Calculated properties

| compound | symmetry | case | method | remark | result | experimental value |
|---|---|---|---|---|---|---|
| ordered In₀.₂Ga₀.₈P₀.₄Sb₀.₆ | R3m | (0001) plane strained biaxially by +0.75% | PBE+D3(BJ) | - | average DOS within approximately ±0.2 eV of the Fermi level 0.032 states/eV per atom | - |
| Ge3HfO8 | P2/m | - | r²SCAN | - | mh* (harmonic average over directions) 1.524 m_0 | - |
| Pb₃Ge₂Te₅ | R3̄m | (101̄0) plane strained biaxially by -2% | PET-OMat-S (machine-learned potential) | - | volume 31.3 Å3/atom | - |
| ordered WS₁.₅Te₀.₅ | P3m1 | - | HSE06@PBE | - | calculated Eg 1.02 eV | - |
| VPtS₄ | P2/m | with the lattice vectors of TaPtS₄ | r²SCAN | - | average DOS within approximately ±0.2 eV of the Fermi level 0.411 states/eV per atom; spin polarization P close to the Fermi level 72.28 %; maximum local spin moment 1.186 μ_B | - |
| Al₂Te₃ | - | freestanding sheet | PBEsol | - | E_form -0.33 eV per atom | - |
| CsCl-type ZnLa | - | - | r²SCAN | - | average DOS within approximately ±0.2 eV of the Fermi level 1.006 states/eV per atom; average vF 4.130 10⁵ m/s; arithmetic mean of the Voigt and Reuss shear moduli 27.17 GPa; Hill-averaged Young's modulus 68.84 GPa; elastic modulus C11 71.93 GPa; elastic modulus C12 37.77 GPa | - |
| rhombohedral BaTiO₃ | - | (0001) plane strained biaxially by +1.5% | PET-MAD-S 1.6+D3(BJ) (machine-learned potential) | - | strain energy per atom 5.401 meV/atom; average in-plane normal stress (+ tensile, − compressive) 4.322 GPa | - |
| ordered Cd₀.₅Zn₀.₅Se | Pmc2₁ | - | PBE+D3 | - | calculated Eg 1.07 eV | Cd0.5Zn0.5Se (alloy, F-43m): band gap = 2.1 eV (experimental value quoted from Adachi's 2009 compilation) |
| Sn3N4 | P31c | - | r²SCAN | - | E_form 0.21 eV per atom | - |
| HfTi₂N₃ | P2₁/m | - | PBE+SOC | - | average DOS within approximately ±0.4 eV of the Fermi level 0.402 states/eV per atom; relative energy E_rel (reference: P2/m ordering) -7.148 meV/atom | - |
| Ta₂SiSe₂ | - | freestanding sheet | MS2 | - | average DOS within approximately ±0.2 eV of the Fermi level 0.338 states/eV per atom | - |
| Cu₂NI | I4̄m2 | at 2 GPa | PBE | - | average DOS within approximately ±0.2 eV of the Fermi level 0.659 states/eV per atom; average vF 3.501 10⁵ m/s | - |
| AlN | Fm3̄m | at 3 GPa | PET-MAD-S 1.6 (machine-learned potential) | - | relative enthalpy (H − H_wurtzite) 117.1 meV/atom | - |
| ordered Na₀.₅Li₀.₅MnTe₂ | Pm | - | MACE-MPA-0 (machine-learned potential) | without LO-TO splitting | top zone-centre optical mode 224 cm^-1 | - |
| BiGaO₃ | C2/m | - | PBE | - | electron effective mass m* 1.00 m_0 | - |
| VSi₃C₄ | P3m1 | - | PET-OMAD-S (machine-learned potential) | - | arithmetic mean of the Voigt and Reuss shear moduli 122.8 GPa; Hill-averaged Young's modulus 308.7 GPa; elastic modulus C11 410.1 GPa; elastic modulus C12 115.8 GPa; elastic modulus C13 98.29 GPa; elastic modulus C33 456.1 GPa | - |
| C | - | freestanding sheet, uniaxial strain of -2% in the sheet plane, transverse to the shortest primitive vector | non-SCC DFTB+LJ (tight binding) | doubtful: the k-mesh, or the interpolation on it, may be too coarse | strain energy per atom 12.34 meV/atom; uniaxial stress (tension positive) -7.884 N/m | - |
| LiNbCl₆ | - | freestanding sheet | PBEsol | - | electron affinity χ 5.26 eV | - |
| TiAl | P-6m2 | - | AM05 | - | average DOS within approximately ±0.2 eV of the Fermi level 1.239 states/eV per atom; average vF 2.980 10⁵ m/s | - |
| CaVF7 | P21/m | - | r²SCAN | - | net magnetic moment μ 0.00 μ_B/atom | - |
| ordered Sc₀.₆In₀.₂Al₀.₂N | Imm2 | (001) plane strained biaxially by -1.5% | PET-OMat-S (machine-learned potential) | - | strain energy per atom 6.905 meV/atom; average in-plane normal stress (+ tensile, − compressive) -6.736 GPa | - |
| ZnSiAs₂ | P3m1 | - | PBEsol | - | average DOS within approximately ±0.2 eV of the Fermi level 0.234 states/eV per atom; average vF 3.807 10⁵ m/s | - |
| cubic BiAlO₃ | - | at 2.5 GPa | PBE0@PBE | - | calculated smallest direct gap 3.656 eV | - |
| rhombohedral BiFeO3 | R3c | +1.5% biaxial strain in the (0001) plane | SevenNet-l3i5 (machine-learned potential) | - | volume 13.2 Å3/atom | unstrained BiFeO3 (R3c): volume = 12.46 Å³/atom (298 K, diffraction) |
| PbTi₂SnS₆ | P4/mmm | - | MACE-MPA-0 (machine-learned potential) | - | E_form -0.73 eV per atom | - |
| ordered Cd₀.₅Zn₀.₅Se₀.₅Te₀.₅ | P3m1 | - | PBEsol | without LO-TO splitting | top zone-centre optical mode 185 cm^-1 | - |
| Zn4S2SeTe | P3m1 | P3m1 order with 40% unlike pairs | PET-MAD-S 1.6+D3(BJ) (machine-learned potential) | - | energy relative to the P3m1 ordering with 20% unlike pairs 1.226 meV/atom | - |
| BCT-ZnO | - | (001) plane strained biaxially by +3% | HSE06@PBE | - | calculated smallest direct gap 2.417 eV | unstrained ZnO (adamantine, P63mc): band gap = 3.3 eV (300 K) |
| Cs2Au2Br5Cl | Fmm2 | +3% biaxial strain in the (001) plane, other dimensions held | PET-OMat-S (machine-learned potential) | - | strain energy per atom 4.355 meV/atom; average in-plane normal stress (+ tensile, − compressive) 0.556 GPa | - |
| CoCuSn₈ | C222 | - | PBEsol | - | average DOS within approximately ±0.2 eV of the Fermi level 0.399 states/eV per atom | - |
| MoSeTe | R3m | - | rev-vdW-DF2 | - | electron effective mass m* 0.54 m_0 | - |